DFT results

yavapaiite-type SrGeP$_{2}$O$_{8}$ (#12), -1.2% (001) biaxial strain | DD-r²SCANH | calculated minimum direct band gap: 8.901 eV | median energy of optical excitations: 17.05 eV
Sc2Al3BN6 (R3), +3% biaxial strain in the (0001) plane | LC-ωPBE | calculated minimum direct band gap: 9.707 eV
Sr5CaO6 (C2/m) | DFT-PBEsol | calculated minimum direct band gap: 3.273 eV
In$_{2}$Si$_{2}$O$_{7}$ (indium pyrosilicate) (#12), -4.5% (010) biaxial strain | SCAN | calculated minimum direct band gap: 3.524 eV
Pb5 S1 Te4 (#166), ε$_{biax}$ = +2.25% in the (11$\bar{2}$0) plane, all other strains zero | DFT-HSE06 | calculated minimum direct band gap: 1.168 eV
Ge1 Si7 (#8), +1.6% (010) biaxial strain | GW (G₀W₀@PBEsol) | calculated minimum direct band gap: 1.299 eV
Al2 As3 Ga4 P3 (#6), uniaxial strain ∥ [100]: +3.6% | GW (G₀W₀@PBE) | calculated minimum direct band gap: 1.793 eV
bismuthinite (bismuth trisulfide), +3% (100) biaxial strain | rev-vdW-DF2 | calculated minimum direct band gap: 1.223 eV [lab value: Bi2S3 (Pnma): smallest direct gap = 1.7 eV (electrodeposited film)]
Be2 F5 K1 (#5), uniaxial strain ∥ [001]: -0.5% | DFT-HSE06 | calculated minimum direct band gap: 9.500 eV | strain-induced change in total energy: 0.120 meV/atom | stress along the uniaxial loading direction (positive for tension): -0.122 GPa
Mg2ZrSnN4 (P2/m) | DFT-HSE06 | calculated minimum direct band gap: 2.764 eV
Ga3Se2S (P3m1) | r²SCAN+D3(BJ) | calculated minimum direct band gap: 1.436 eV
CsRbBrI (P4/mmm), -3% uniaxial strain along [100] | GW (G₀W₀@PBE) | calculated minimum direct band gap: 5.963 eV
Sc$_{2}$O$_{3}$ (scandium(III) oxide) (#194), lattice parameters set to Ga$_{2}$O$_{3}$ values | DFT-HSE06 | calculated minimum direct band gap: 5.205 eV | G$_{Hill}$: 71.85 GPa | VRH Young's modulus: 201.8 GPa | elastic stiffness coefficient c$_{11}$: 527.4 GPa | elastic stiffness coefficient c$_{12}$: 441.4 GPa | elastic stiffness coefficient c$_{13}$: 208.9 GPa [lab value: unstrained Sc2O3 (Ia-3): shear modulus = 90.52 GPa (sonic resonance), Young's modulus = 221 GPa; unstrained Sc2O3 (cubic, Ia-3): band gap = 6.0 eV]
PbB2Te4 (I422) | vdW-DF-cx | calculated minimum direct band gap: 1.065 eV
Be1 Cd7 Se1 Te7 (#160) | DFT-HSE06 | calculated minimum direct band gap: 1.218 eV
Ca4 Ge1 Se6 Sn1 (#12) | SCAN+rVV10 | calculated minimum direct band gap: 1.525 eV